Calculated properties

r2SCAN meta-GGA predicts that CsAuPbTe2 (#67) has a calculated band gap of 0.7 eV.
PET-OMat-S (machine-learned potential) predicts that Ti3Si4 (#139) has a formation enthalpy of -0.4 eV/atom.
DFT (PBEsol) predicts that RbPtO6I (#149) (+0.8% biaxial strain in the (11-20) plane) has a frequency of the lowest Γ-point optical mode (negative values denote imaginary frequencies) of 63.23 1/cm, an average ε∞ of 4.154 and a long-wavelength refractive index n∞ averaged over polarisation directions of 2.038.
r²SCAN-L gives K3NbSe4 (#217) a formation enthalpy of -1.2 eV/atom.
MACE-MPA-0 (machine-learned potential) predicts that CaAg3Ga2 (#65) has a frequency of the lowest Γ-point optical mode (negative values denote imaginary frequencies) of 26.55 1/cm.
PET-OMAD-S (machine-learned potential) gives MoRh2Zn (#139) (remark: without LO-TO splitting) a top zone-centre optical mode of 216 1/cm.
r2SCAN meta-GGA predicts that MnCuGa (#194) has an atomic volume of 14 Å³ per atom.
DFT (PBEsol) predicts that Ba3SrNb2O9 (#164) (+1.2% biaxial strain in the (0001) plane) has an elastic strain energy of 2.541 meV per atom and a half-trace of the in-plane stress tensor (compression negative) of 2.155 GPa.
DFT (PBEsol) gives CsRbTeF6 (#143) (-1% biaxial strain in the (0001) plane) an εs of 9.
r2SCAN meta-GGA predicts that SrTaIr2Al (#119) has an out-of-plane (c-axis) ρλ product of 18.82 10⁻¹⁶ Ω m².
r2SCAN meta-GGA predicts that Ag2PbBr4 (#12) (+1.5% biaxial strain in the (010) plane) (remark: doubtful: it relaxed to a cell whose proportions differ from the given one's by over 8%) has an atomic volume of 32 Å³ per atom.
DFT (PBEsol) predicts that cinnabar-type cadmium(II) telluride (#152) (+0.5% uniaxial strain along [1-100]) has a frequency of the lowest Γ-point optical mode (negative values denote imaginary frequencies) of 15.39 1/cm.
r2SCAN meta-GGA predicts that LaCuTe (P-6m2) has a frequency of the lowest Γ-point optical mode (negative values denote imaginary frequencies) of -67.41 1/cm.
MACE-MPA-0 (machine-learned potential) predicts that PtPdCu6 (#123) has a Voigt–Reuss–Hill shear modulus of 56.68 GPa, an aggregate Young's modulus Y (VRH) of 150.7 GPa, an elastic stiffness coefficient c11 of 186.8 GPa, an elastic stiffness coefficient c12 of 126.7 GPa, an elastic stiffness coefficient c13 of 128.0 GPa and an elastic stiffness coefficient c33 of 185.9 GPa.
HSEsol gives MgP3 (#166) (on the lattice of AlP3) an electronic density of states near the Fermi level (within about 0.2 eV) of 0.257 states/eV per atom.
r2SCAN meta-GGA gives V3B4 (Immm) (on the lattice of Mo3B4) a calculated band gap of 0.0 eV.
HSE06+D3 gives BCl (#137) (at 1.5 GPa) a dilatation ΔV/V of -15.41 %.
r2SCAN meta-GGA predicts that Bi2WO6 (BWO) (#41) (-2.25% uniaxial strain along [010]) has a mean ε_trans of 0.528 %.
r²SCAN+D3(BJ) gives Ba4Se3Te (#139) a harmonic mean of the directional hole effective masses of 0.490 m₀.
In experiments on HfSiO4 (I41/amd), the thermal conductivity is 11 W/(m K) (polycrystal, 295 K) and the thermal conductivity is 13.3 W/(m K) (polycrystal, 97.6% dense, 303 K, laser flash and hot disk). DFT (PBEsol) predicts that HfSiO4 (I41/amd) has a Tr(κL)/3 at 300 K of 19.81 W/mK, a lattice thermal conductivity perpendicular to the c axis at 300 K of 19.33 W/mK, a lattice thermal conductivity parallel to c (300 K) of 20.76 W/mK and an average lattice thermal conductivity of the isotopically pure crystal at 300 K of 19.93 W/mK.
HSE06 hybrid DFT gives CaZn3SeTeS2 (#25) a frequency of the lowest Γ-point optical mode (negative values denote imaginary frequencies) of 48.34 1/cm.
DFT (PBEsol) predicts that ZrSi3C4 (#115) has a conduction-band effective mass of 0.49 m₀.
r2SCAN meta-GGA gives GaAlAsSb (#25) (-1.5% biaxial strain in the (001) plane) (remark: without LO-TO splitting) a top zone-centre optical mode of 358 1/cm.
r2SCAN meta-GGA predicts that Ba2Cu3O5 (#65) has a formation enthalpy of -1.6 eV/atom.